Calculated properties

Task: estimate the r²SCAN result for Bi2ZnB2O7 (Pba2).
Answer: volume 12.2 Å³ per atom
In experiments on it, the volume is 12.13 Å³/atom (293 K, diffraction).

Task: estimate the HSEsol result for Gd2O3 (Ia-3).
Answer: lattice constant a 10.716 Å
Measurements on Gd2O3 (Ia-3) find a = 10.82 Å (cubic, powder XRD).

Q: What does vdW-DF2 give for Na3Si17 (Fd-3m)?
A: The formation energy is 0.07 eV per atom.

Q: What does optB88-vdW give for orthorhombic Cr3C2?
A: The volume is 8.8 Å³ per atom.
In the lab, it shows a volume of 8.98 Å³/atom (diffraction).

Q: What does r²SCANh give for K3SmGa3B12S12I (P6322) (remark: 4f levels left out)?
A: The computed band gap is 3.39 eV.
In the lab, it shows an optical gap of 2.35 eV (diffuse reflectance).

Q: What does r²SCAN+rVV10, Reuss's bound at 300 K give for rhombohedral Sb?
A: The bulk modulus is 32 GPa.
Experimentally, it has a bulk modulus of 36.9 GPa (piston displacement).

Q: What does HSE06 with spin-orbit coupling give for La4InSbS9 (P41212) (on the r2SCAN structure)?
A: The computed band gap is 3.15 eV.
As measured, it has an optical gap of 2.07 eV.

Task: estimate the HSE06+D3 result for Ba2GdNbO6 double perovskite (I4/m).
Answer: spin moment of Gd 6.85 μB

Q: What does r²SCAN0 give for orthorhombic Sb2Se3 (Pnma) (remark: without LO-TO splitting)?
A: The highest zone-center phonon frequency is 253 cm⁻¹.
In the lab, it shows a highest zone-centre phonon of 213.3 cm⁻¹ (orthorhombic Pbnm, single crystal, Raman spectroscopy).

Task: estimate the B3LYP result for spinel ZnCr2S4 (Fd-3m).
Answer: bulk modulus 86 GPa
In the lab, it shows a bulk modulus of 96 GPa (300 K, synchrotron powder XRD in a diamond anvil cell with helium).

Q: What does vdW-DF-cx give for NaCl-type LaTe?
A: The formation energy is -1.61 eV per atom.
In the lab, LaTe (Fm-3m) shows a formation enthalpy of -1.447 eV/atom (298 K, Knudsen effusion mass spectrometry).

Q: What does vdW-DF2 give for NbBr5 (P-1)?
A: The formation energy is -0.94 eV per atom.
As measured, NbBr5 (phase not stated) has a formation enthalpy of -556.1 kJ/mol (298 K).